{"compound": "Ca5ZnO6", "space_group": "C2/m, #12", "system": "(0 1 0) facet", "method": "r2SCAN+rVV10", "surface energy σ [J m⁻²]": 0.90}
{"compound": "YIrO4", "space_group": "P21/c, #14", "system": "neutral missing oxygen atom, O-rich growth conditions", "method": "r²SCAN", "formation energy [eV]": 2.77}
{"compound": "MnGe2Se4", "space_group": "C2/m, #12", "system": "(1 0 0) facet", "method": "r2SCAN+rVV10", "ionisation energy [eV]": 5.03}
{"compound": "LuRh3B", "space_group": "Pm-3m, #221", "method": "r2SCAN+rVV10", "cell volume per atom [Å³/atom]": 14.1, "experimental value": "volume 14.16 Å³/atom (diffraction)"}